Crystal; Symmetry; Case; Functional; Volume [Å³ per atom]; expt.
AlBNP; Pmm2, No. 25; (010) biaxial strain, ε = -2%; HSE06; 10.8; -
ordered Si₀.₅Ge₀.₃₇₅Sn₀.₁₂₅; Cm, No. 8; (001) biaxial strain, ε = -2%; PBEsol; 22.7; -
GaZnRbBr₆; P312, No. 149; -; vdW-DF3-opt2; 32.3; -
PtCuAl2; P-6m2; -; SOGGA11; 14.9; -
ZnMoNbTi; P4mm, No. 99; uniaxial strain ε = -1% along [001]; r²SCAN; 15.9; -
CsAsSTe; R3m; -; r²SCAN; 30.8; -
MoV₅; Cmmm, No. 65; -; PET-OMat-S (machine-learned potential); 13.8; -
CuPdRbCsCl₆; I4̄m2, No. 119; -; HISS; 25.6; -
Ta₂BaAs₂O₁₁; R3̄m, No. 166; -; r2SCAN+D3(BJ); 15.4; -
Cd5HgSe6; P31m; -; Stillinger-Weber (force field); 27.8; -
MgBa₂N₆C₆O₆; R3̄, No. 148; -; PBEsol; 11.2; volume = 11.37 Å³/atom (153 K, diffraction)
Zn₃Rh₂Ba; P6/mmm, No. 191; -; r²SCAN; 18.9; -
AgNa₅Au₂; P4̄m2, No. 115; -; r²SCAN; 21.8; -
PtHg2Zn3; P4/mmm; -; SG4; 16.6; -
Sr2AuCu; R3m; -; vdW-DF-cx; 31.5; -
chalcostibite CuSbS₂; -; under 2 GPa pressure; PBEsol; 19.4; CuSbS2 (Pnma) at ambient pressure: volume = 20.69 Å³/atom (diffraction)